GaSb | LAK | V/N: 30.6 Å^3/atom
InAl2P2As (#119) | DFT-PBEsol | D_calc: 3.709 g cm⁻³ | average nearest-neighbor distance: 2.422 Å | lattice parameter a: 4.011 Å | cell length c: 17.01 Å | mean distance d_avg of the 4 nearest atoms from the In site: 2.529 Å
YGaN2 (#156) | DFT-PBEsol | CBM effective mass: 0.14 m₀
hexagonal ZnS, uniaxial strain ε = +1% along [0001] | PET-OMat-S (machine-learned potential) | lowest optical phonon frequency at Γ (imaginary shown as negative): 75.79 cm⁻¹
AlRu (#194) | MACE-MPA-0 (machine-learned potential) | C44: 82.26 GPa | Poisson's ratio (Voigt–Reuss–Hill average): 0.321 | polycrystalline longitudinal sound velocity: 5.942 km/s | polycrystalline transverse sound velocity: 3.050 km/s | elastic-constant Debye temperature T_D: 422.5 K; vs measured: AlRu (Pm-3m): Poisson's ratio 0.28 (polycrystal, experimental column of Table 8)
half-Heusler TiNiGe (#216) | DFT-PBEsol | formation energy per atom: -0.74 eV atom⁻¹
CsCl-type PdCa | DFT-r2SCAN | DOS near E_F (about ±0.2 eV): 0.368 states/eV per atom | unscreened plasma energy averaged over polarisation directions: 4.793 eV | orientationally averaged ρλ figure of merit: 17.29 10⁻¹⁶ Ω m²
SrF2 (Fm-3m), on the lattice of HgF2 | optB88-vdW | CBM effective mass: 0.51 m₀
IrAl2 (#123) | WC | V/N: 17.0 Å^3/atom
Sc3InC (#221), at the lattice parameters of Ti3InC | rev-vdW-DF2 | compression modulus: 213 GPa
ordered Ba0.25Sr0.75Cl2 (#221) | DFT-PBE | harmonic average of the effective mass of holes over crystal directions: 1.148 m₀ | mixing enthalpy with respect to Fm-3m SrCl2 and Fm-3m BaCl2: 5.851 meV per atom
D022 TiAl3 (I4/mmm), at 3 GPa | DFT-PBE | V/N: 15.5 Å^3/atom
TaMo3 (#123) | PET-MAD-S 1.6 (machine-learned potential) | V/N: 16.2 Å^3/atom
Sc3PbC (Pm-3m) | DFT-PBEsol | compression modulus: 105 GPa
GaAs, uniaxial strain ε = +1.2% along [110] | PET-OMAD-S (machine-learned potential) (remark: without LO-TO splitting) | top zone-centre optical mode: 255 cm⁻¹; vs measured: unstrained GaAs (F-43m): highest zone-centre phonon 269 cm⁻¹ (far-infrared ellipsometry)
Na4Mg3ZnAs4 (#121) | DFT-PBEsol (remark: doubtful) | harmonic average of the effective mass of holes over crystal directions: 0.216 m₀
ordered Na0.75Li0.25F (#221) | DFT-PBEsol | elastic-constant Debye temperature T_D: 522.7 K
ZnTe, +1% biaxial strain parallel to (001) | DFT-PBEsol | harmonic average of the effective mass of holes over crystal directions: 0.179 m₀ | isotropic shear modulus μ (Hill approximation): 24.02 GPa | Hill-averaged Young's modulus: 62.12 GPa | E(ε) − E(0): 0.696 meV per atom | Poisson's ratio (Voigt–Reuss–Hill average): 0.293; vs measured: unstrained ZnTe (F-43m): hole mass 0.68 m_e, shear modulus 23.4 GPa, Young's modulus 61.3 GPa (bulk sample, nanoindentation), Poisson's ratio 0.3
LiF (Fm-3m), +1% biaxial strain in the (111) plane | DFT-PBEsol (remark: doubtful) | harmonic average of the effective mass of holes over crystal directions: 2.277 m₀
zinc blende AlP (#216), +1.5% shear, axes [001] and [110] | DFT-PBEsol | lowest optical phonon frequency at Γ (imaginary shown as negative): 433.3 cm⁻¹ | lattice thermal conductivity (κ_xx + κ_yy + κ_zz)/3 at 300 K: 85.73 W/mK | average κ_L at 300 K (isotopically pure): 85.73 W/mK; vs measured: unstrained AlP (sphalerite, F-43m): thermal conductivity 92 W/(m K) (300 K)
rock salt ScS, uniaxial strain ε = +2.25% along [110] | DFT-r2SCAN | V/N: 17.8 Å^3/atom; vs measured: unstrained ScS (Fm-3m): volume 17.23 Å³/atom (diffraction)
W2CSi (Pmm2) | DFT-PBEsol | Poisson's ratio (Voigt–Reuss–Hill average): 0.333 | polycrystalline longitudinal sound velocity: 5.491 km/s | polycrystalline transverse sound velocity: 2.750 km/s | elastic-constant Debye temperature T_D: 391.5 K
A15 V3Co | MACE-MPA-0 (machine-learned potential) | V/N: 12.4 Å^3/atom
W3Cu (#221) | DFT-r2SCAN | resistivity ρ at 300 K: 11.6 μΩ·cm